Simulation summary

[LDA] TiAgAl2 (P4/mmm), at 4.5 GPa: average DOS within approximately ±0.2 eV of the Fermi level = 0.465 states/eV per atom, mean carrier speed at the Fermi energy = 4.689 10⁵ m/s
[r2SCAN+D3(BJ)] ordered Hf0.75Ti0.25Se2 (Pmm2, #25) (remark: doubtful: it relaxed to a cell whose proportions differ from the given one's by over 8%): V/N = 26 Å3/atom
[PBEsol] ordered Cd0.25Zn0.75O (P3m1, #156): calculated density = 6.018 g cm⁻³, mean NN distance = 1.988 Å, a = 3.299 Å, lattice parameter c = 10.90 Å, average distance from the Cd site to its 4 nearest neighbors = 2.163 Å
[HSE06@PBE] Li2HfMoO6 (R3, #146), -1.5% uniaxial strain along [0001], other dimensions held: calculated smallest valence-to-conduction band gap at the same k-point = 4.489 eV
[LDA (VWN)] Co2HfSi2 (I4/mmm, #139), -2.4% biaxial strain in the (001) plane: calculated E_gap = 0.0 eV
[PBEsol] Co3Ni2Si10 (R-3m, #166) (remark: doubtful: it includes the strain energy of another functional's geometry): enthalpy of formation = -0.5 eV atom⁻¹
[B3LYP] Cs2NaBiBr6 (Fm-3m): calculated smallest valence-to-conduction band gap at the same k-point = 4.532 eV
[PBE+D3(BJ)] Ti2P2As3I3 (Cm): a = 6.900 Å, unit-cell edge length b = 11.10 Å, lattice parameter c = 6.644 Å, calculated density = 5.215 g cm⁻³, mean NN distance = 2.443 Å, conventional unit-cell parameter β = 107.3 deg
[PET-OMat-S (machine-learned potential)] MoFe2B4 (Immm, #71), -0.5% uniaxial strain along [010]: V/N = 8 Å3/atom; vs experiment: unstrained MoFe2B4 (Immm): volume 8.47 Å³/atom (diffraction)
[PET-OMat-S (machine-learned potential)] MnNiB2P2 (Pm, #6): bulk modulus B = 153 GPa
[mBJ] Al2BN3 (P3m1, #156): electron band mass = 0.39 m_0
[revPBE] KLiTa2O6 (R3, #146), at 3 GPa: V/N = 13 Å3/atom
[PBEsol] NiMn (P4/mmm), +1.5% uniaxial strain along [001]: V/N = 11 Å3/atom; vs experiment: unstrained NiMn (P4/mmm): volume 11.89 Å³/atom (diffraction)
[PBE] cadmium diarsenide (Pna2_1, #33): calculated smallest valence-to-conduction band gap at the same k-point = 0.805 eV
[PBEsol] ordered PbS0.2Te0.8 (I4/mmm, #139), at 4 GPa: a = 4.386 Å, lattice parameter c = 30.91 Å, calculated density = 8.818 g cm⁻³, mean NN distance = 3.034 Å, distance from sulfur to the closest atom in its first coordination shell = 2.862 Å, longest S bond length in the first coordination shell = 3.101 Å
[PBEsol] PbTiCl3I3, two-dimensional (2D) nanosheet, -1.6% biaxial strain in its plane: E(ε) − E(0) = 2.182 meV atom⁻¹, mean in-plane stress (σxx + σyy)/2 (negative in compression) = -0.255 N/m
[r2SCAN] HfTiO4 (P-4m2), on the lattice of HfZrO4: calculated smallest valence-to-conduction band gap at the same k-point = 2.627 eV
[PBEsol] Cd4HfSnO8 (P2/m, #10): electron band mass = 0.17 m_0
[PBEsol] TiTaWN3 (Pm): V/N = 10 Å3/atom
[SevenNet-l3i5 (machine-learned potential)] ordered ZnS0.5Se0.5 (P-4m2, #115): total energy with respect to the P3m1 structure = -12.52 meV atom⁻¹
[MACE-MPA-0 (machine-learned potential)] Pb2SeCTe5 (P3m1, #156) (remark: doubtful: it includes the strain energy of another functional's geometry): enthalpy of formation = 0.4 eV atom⁻¹
[PBEsol] TaVO5 (Pm, #6), at 3 GPa: V/N = 12 Å3/atom; vs experiment: TaVO5 (Pnma) at ambient pressure: volume 16.19 Å³/atom (diffraction)
[PW91] ordered In0.5Al1.5O3 (R3, #146): calculated E_gap = 3.5 eV
[PBE+U] EuRhGaAl3 (Pmma): net magnetic moment μ = 0.0 μB per atom